Within PBEsol+U, La2NiO4 in I4/mmm (remark: without LO-TO splitting) is found to have a highest zone-center phonon frequency of 680 cm⁻¹.
RbEu2Br5 in #140 was studied in r2SCAN+rVV10 (remark: without LO-TO splitting), where its highest zone-center phonon frequency equals 152 cm⁻¹.
Within r2SCAN+rVV10, BaAg2SnSe4 in I222 (remark: without LO-TO splitting) is found to have a highest zone-center phonon frequency of 238 cm⁻¹.
Within r²SCAN, Li5Pt2H9 in I4/mcm (remark: without LO-TO splitting) is found to have a highest zone-center phonon frequency of 2126 cm⁻¹.
YAlSe3 in Cmc21 was studied in r2SCAN+rVV10 (remark: without LO-TO splitting), where its highest zone-center phonon frequency equals 401 cm⁻¹.
Within r²SCAN, praseodymium pentaphosphide in #11 (remark: without LO-TO splitting) is found to have a highest zone-center phonon frequency of 500 cm⁻¹.
Ba3Y2OsO9 in #164 was studied in r²SCAN (remark: has imaginary modes; without LO-TO splitting), where its highest zone-center phonon frequency equals 787 cm⁻¹.
Within r2SCAN+U, K2NaMnO4 in #70 (remark: without LO-TO splitting) is found to have a highest zone-center phonon frequency of 837 cm⁻¹.
Within r²SCAN, Ti5TaC6 in #12 (remark: without LO-TO splitting) is found to have a highest zone-center phonon frequency of 765 cm⁻¹.
AgTeO2(NO3) in #60 was studied in r²SCAN (remark: without LO-TO splitting), where its highest zone-center phonon frequency equals 1413 cm⁻¹.
Nd3AgSiS7 in #173 was studied in r²SCAN (remark: without LO-TO splitting), where its highest zone-center phonon frequency equals 552 cm⁻¹.
FeGa2(PO4)3 in #5 was studied in r2SCAN+U (remark: without LO-TO splitting), where its highest zone-center phonon frequency equals 1182 cm⁻¹.
antimonselite (antimony(III) selenide) was studied in r2SCAN+rVV10 (remark: without LO-TO splitting), where its highest zone-center phonon frequency equals 230 cm⁻¹. Measurements on it find a highest zone-centre phonon of 213.3 cm⁻¹ (orthorhombic Pbnm, single crystal, Raman spectroscopy).
CrVAsO6 in P42nm was studied in r2SCAN+U (remark: without LO-TO splitting), where its highest zone-center phonon frequency equals 810 cm⁻¹.
BaAuScTe3 in #11 was studied in r2SCAN+rVV10 (remark: has imaginary modes; without LO-TO splitting), where its highest zone-center phonon frequency equals 231 cm⁻¹.
Within r²SCAN, Ag7RhF12 in #148 (remark: has imaginary modes; without LO-TO splitting) is found to have a highest zone-center phonon frequency of 511 cm⁻¹.
Within r2SCAN+rVV10, Ca4Bi2Te in #122 (remark: without LO-TO splitting) is found to have a highest zone-center phonon frequency of 209 cm⁻¹.
In2Se5 in #12 was studied in r2SCAN+rVV10 (remark: has imaginary modes; without LO-TO splitting), where its highest zone-center phonon frequency equals 255 cm⁻¹.
Within r²SCAN, Cd2P2O7 in P-1 (remark: without LO-TO splitting) is found to have a highest zone-center phonon frequency of 1146 cm⁻¹.
Within r²SCAN, Sr2InSbO6 in #14 (remark: without LO-TO splitting) is found to have a highest zone-center phonon frequency of 740 cm⁻¹.
Within r²SCAN, CaSmCuO3Cl in #129 (remark: without LO-TO splitting) is found to have a highest zone-center phonon frequency of 574 cm⁻¹.
AgIn5Se8 in #111 was studied in r2SCAN+rVV10 (remark: without LO-TO splitting), where its highest zone-center phonon frequency equals 235 cm⁻¹.
La3InCrS7 in #1 was studied in r²SCAN (remark: without LO-TO splitting), where its highest zone-center phonon frequency equals 357 cm⁻¹.
Within r²SCAN, AgSnGeO5 in #15 (remark: has imaginary modes; without LO-TO splitting) is found to have a highest zone-center phonon frequency of 837 cm⁻¹.